Calculated properties

[rev-vdW-DF2] orthorhombic LaGaO3 in No. 62: E_form = -2.9 eV/atom
[PBE0] SrGeO3 in No. 221: calculated VBM–CBM gap = 2.8 eV; vs measured: band gap 2.7 eV (cubic perovskite)
[r²SCAN+D3] rutile SnO2 (remark: of the electrons alone, at long wavelengths): index of refraction = 2.02, birefringence = 0.0861; vs measured: refractive index 2.006 (rutile), size of the birefringence 0.1 (cassiterite, single crystal, at 589 nm)
[revPBE+D3] delafossite CoPdO2: E_form = -0.7 eV/atom
[r²SCAN+rVV10] RhSi in P21/c: mean atomic volume = 13 Å³ per atom; vs measured: volume 13.04 Å³/atom (diffraction)
[rev-vdW-DF2] bcc Rb: mean atomic volume = 85 Å³ per atom; vs measured: volume 88.23 Å³/atom (77 K, diffraction)
[rVV10] LiYF4 in I41/a (remark: without LO-TO splitting): maximum zone-center phonon frequency (no LO-TO splitting) = 472 1/cm; vs measured: highest zone-centre phonon 447 cm⁻¹ (Raman)
[r²SCAN+D4] α-CsCl in No. 221: C33 = 38.1 GPa, C44 = 9.8 GPa, C66 = 9.8 GPa; vs measured: C44 8.04 GPa (CsCl type, single crystal, 298 K)
[HSE06+D3] Li3BO3 in P21/c: lattice constant a = 3.168 angstrom, b-axis length = 9.030 angstrom, lattice constant c = 8.169 angstrom, ∠(a, c) = 100.64 degrees
[RPBE] Fe2B2O5 in No. 2: calculated smallest direct band-gap energy Eg,dir = 0.48 eV; vs measured: band gap 3.6 eV (absorption edge from diffuse reflectance)
[BEEF-vdW] LiF: calculated VBM–CBM gap = 9.1 eV; vs measured: band gap 13.6 eV (direct)
[DFT-PBEsol] YNiGe3 in Cmmm: lattice constant a = 4.052 angstrom, b-axis length = 21.427 angstrom, lattice constant c = 4.035 angstrom; vs measured: a = 4.06, b = 21.529, c = 4.063 Å (SmNiGe3-type orthorhombic, powder XRD, on the paper's own axes)
[B3LYP] cubic SrTiO3 in Pm-3m: lattice constant a = 3.928 angstrom; vs measured: a = 3.905 Å (perovskite, 298 K, cubic or pseudocubic cell)
[SCAN] PtHg in P4/mmm: longitudinal sound speed cl = 3.34 km s⁻¹, shear-wave speed = 1.23 km s⁻¹, TD = 159 K; vs measured: PtHg (phase not stated): Debye temperature 206 K (from two-phase Hg63Pt37 sample, Mössbauer recoil-free fraction)
[LAK] CdTe: isotropic modulus of rigidity = 13.2 GPa, isotropic Young's modulus = 35.3 GPa, Poisson's ratio (polycrystalline average) = 0.338, C11 = 47.5 GPa, C12 = 30.5 GPa, C13 = 30.5 GPa; vs measured: shear modulus 14.2 GPa, Young's modulus 36.52 GPa (cubic), Poisson's ratio 0.41 (zincblende), C11 53.3 GPa (zinc blende), C12 36.7 GPa (cubic)
[QSGW] orthorhombic Ba2SiO4, on the r2SCAN structure: calculated VBM–CBM gap = 9.0 eV
[rVV10] CuInTe2 in No. 122: lattice constant a = 6.327 angstrom, lattice constant c = 12.703 angstrom; vs measured: a = 6.179, c = 12.36 Å (tetragonal)
[revTPSS] Rb4Ge(P2S6)2 in No. 15: E_form = -0.7 eV/atom
[BLYP] magnesite (MgCO3) in No. 167: E_form = -2.1 eV/atom; vs measured: formation enthalpy -1113.6 kJ/mol, or -2.3083 eV/atom (magnesite, 298 K, assessed for consistency with phase equilibria)
[rev-vdW-DF2] CsCl-type LaMg: E_form = -0.1 eV/atom; vs measured: formation enthalpy -24.3 kJ/mol, or -0.126 eV/atom (β-brass type, 292 K)
[r²SCAN-L] skutterudite CoAs3: E_form = -0.3 eV/atom
[DFT-r2SCAN] BaGa4Se7 in No. 7: E_form = -1.0 eV/atom
[PBE+D3] Cu3SbSe4 in No. 121: bulk modulus B = 67 GPa
[vdW-DF-cx] sulvanite (Cu3VS4): E_form = -0.6 eV/atom
[r²SCAN+rVV10] KEuGeS4 in No. 4: lattice constant a = 6.617 angstrom, b-axis length = 6.665 angstrom, lattice constant c = 8.522 angstrom, ∠(a, c) = 107.71 degrees
[DFT-PBE] CdCl2 in No. 166: calculated smallest direct band-gap energy Eg,dir = 3.67 eV; vs measured: band gap 6.4 eV (single crystal, near-normal-incidence reflectance)
[B3LYP] NdScO3 in No. 62, on the r2SCAN structure (remark: 4f levels left out): calculated VBM–CBM gap = 6.4 eV; vs measured: NdScO3 (Pnma): band gap 5.52 eV (film, ellipsometry)
[revTPSS] CaIrO3 in No. 63: E_form = -1.7 eV/atom
[SCAN] LuMnO3 in No. 185: mean atomic volume = 12 Å³ per atom; vs measured: volume 11.96 Å³/atom (293 K, diffraction)
[optB86b-vdW] RuIn3 in P42/mnm: longitudinal sound speed cl = 4.38 km s⁻¹, shear-wave speed = 2.48 km s⁻¹, TD = 289 K; vs measured: Debye temperature 258 K (single crystal, calorimetric, specific heat)
[revPBE] BaTi4O9 in No. 59: mean atomic volume = 13 Å³ per atom
[r²SCAN0] SmNbO4 in C2/c (remark: 4f levels left out): calculated VBM–CBM gap = 6.4 eV; vs measured: band gap 4.95 eV (monoclinic fergusonite, powder, UV-vis diffuse reflectance)